First-principles data

* wurtzite LiF, biaxially strained by -1% in the (0001) plane: WC volume per atom 10.0 Å^3/atom [measured: unstrained LiF (Fm-3m): volume 8.17 Å³/atom (diffraction)]
* K<sub>2</sub>LiFeF<sub>6</sub> (P-3m1): HSEsol magnetic moment 0.50 μB/atom
* In<sub>2</sub>Al<sub>2</sub>AsSb<sub>3</sub> (Pmm2): r2SCAN meta-GGA (remark: without LO-TO splitting) highest optical phonon frequency at Γ 329 1/cm
* Ag2Te (I4/mmm): PET-OMAD-S (machine-learned potential) volume per atom 23.8 Å^3/atom [measured: Ag2Te (P21/c): volume 22.61 Å³/atom (diffraction)]